LiBiSe2 [R-3m]
functional: DFT-LDA
volume: 22.7 Å³ per atom

half-Heusler ZrCoAs
functional: AM05
volume: 15.9 Å³ per atom

alpha-Sn [Fd-3m], +2% uniaxial strain along [111]
functional: PET-OMat-S (machine-learned potential)
volume: 37.3 Å³ per atom
measured: unstrained Sn (Fd-3m): volume = 34.19 Å³/atom (diffraction)

zinc blende ZnS, -1% uniaxial strain along [111]
functional: Stillinger-Weber (force field)
volume: 19.7 Å³ per atom
measured: unstrained ZnS (F-43m): volume = 19.78 Å³/atom (diffraction)

rock-salt ZrB [Fm-3m]
functional: DFT-LDA
volume: 14.0 Å³ per atom

2H-CuInO2 [P63/mmc]
functional: PET-OMAD-S (machine-learned potential)
volume: 13.7 Å³ per atom
measured: CuInO2 (R-3m): volume = 13.60 Å³/atom (diffraction)

CaB6 [Pm-3m]
functional: DFT (PBEsol)
volume: 10.1 Å³ per atom
measured: volume = 10.21 Å³/atom (diffraction)

SrAgTeF [P4/nmm, tetragonal]
functional: PET-OMAD-S (machine-learned potential)
volume: 21.9 Å³ per atom

KTO (KTaO3) [Pm-3m, cubic], +1.2% biaxial strain in the (001) plane
functional: DFT (PBE)
volume: 13.3 Å³ per atom
measured: unstrained KTaO3 (Pm-3m): volume = 12.69 Å³/atom (298 K, diffraction)

wurtzite gallium nitride [P63mc, hexagonal]
functional: DFT (PBEsol)
volume: 11.4 Å³ per atom
measured: volume = 11.52 Å³/atom (diffraction)

Hf2CO [P-3m1]
functional: DFT (PBE)
volume: 12.3 Å³ per atom

AlBNAs [R3m]
functional: DFT (PBEsol)
volume: 12.3 Å³ per atom

B2 GaRu [Pm-3m]
functional: DFT (PBEsol)
volume: 13.4 Å³ per atom
measured: volume = 13.64 Å³/atom (diffraction)

Cd2ZnS3 [Imm2, orthorhombic]
functional: PET-OMAD-S (machine-learned potential)
volume: 22.7 Å³ per atom

Mg5Cd [P-62m, hexagonal]
functional: DFT (PBEsol)
volume: 21.6 Å³ per atom

rhombohedral Sb [R-3m], -2% biaxial strain in the (0001) plane
functional: vdW-DF-cx
volume: 30.6 Å³ per atom
measured: unstrained Sb (R-3m): volume = 30.20 Å³/atom (diffraction)

zinc blende gallium phosphide [F-43m, cubic]
functional: DFT (PBEsol)
volume: 20.1 Å³ per atom
measured: volume = 20.24 Å³/atom (diffraction)

MgCdTe2 [R3m]
functional: PET-OMAD-S (machine-learned potential)
volume: 33.8 Å³ per atom

Sr4Te3O [Pm-3m, cubic]
functional: DFT (PBEsol)
volume: 32.6 Å³ per atom

Ti3SiRu4 [Im-3m, cubic]
functional: DFT (PBEsol)
volume: 13.6 Å³ per atom

δ-hafnium nitride, -3.6% biaxial strain in the (110) plane
functional: DFT (PBEsol)
volume: 10.9 Å³ per atom
measured: unstrained HfN (Fm-3m): volume = 11.53 Å³/atom (diffraction)

CsCl-type CaPd
functional: r2SCAN meta-GGA
volume: 21.7 Å³ per atom

zinc blende cadmium telluride [F-43m, cubic], +3% biaxial strain in the (001) plane
functional: Stillinger-Weber (force field)
volume: 35.5 Å³ per atom
measured: unstrained CdTe (F-43m): volume = 34.01 Å³/atom (diffraction)

thallium bismuth sulfide (TlBiS2) [R-3m, rhombohedral]
functional: DFT-LDA
volume: 25.1 Å³ per atom
measured: volume = 26.59 Å³/atom (295 K, diffraction)

ordered Si0.5Sn0.5 [P-6m2, hexagonal], +2.25% biaxial strain in the (0001) plane
functional: PET-OMat-S (machine-learned potential)
volume: 29.0 Å³ per atom

AlB2-type yttrium diboride, at 6 GPa
functional: DFT (PBEsol)
volume: 11.4 Å³ per atom
measured: YB2 (P6/mmm) at ambient pressure: volume = 11.98 Å³/atom (diffraction)

zinc blende ZnO, +1.5% biaxial strain in the (001) plane
functional: PET-MAD-S 1.6+D3(BJ) (machine-learned potential)
volume: 11.7 Å³ per atom
measured: unstrained ZnO (P63mc): volume = 11.90 Å³/atom (298 K, diffraction)

rock-salt SrO [Fm-3m], at 12 GPa
functional: PET-OMAD-S (machine-learned potential)
volume: 15.1 Å³ per atom
measured: SrO (Fm-3m) at ambient pressure: volume = 14.99 Å³/atom (diffraction)

B2PN [Pmc21, orthorhombic]
functional: PET-OMAD-S (machine-learned potential)
volume: 8.6 Å³ per atom

LiAg7 [Fm-3m, cubic]
functional: DFT (PBEsol)
volume: 16.4 Å³ per atom

wurtzite CdSe [P63mc], at 2 GPa
functional: bond-order (force field)
volume: 26.7 Å³ per atom
measured: CdSe (P63mc) at ambient pressure: volume = 28.05 Å³/atom (diffraction)

ordered In0.5Ga0.5N [R-3m, rhombohedral], -1% biaxial strain in the (0001) plane
functional: GFN1-xTB (tight binding)
volume: 12.5 Å³ per atom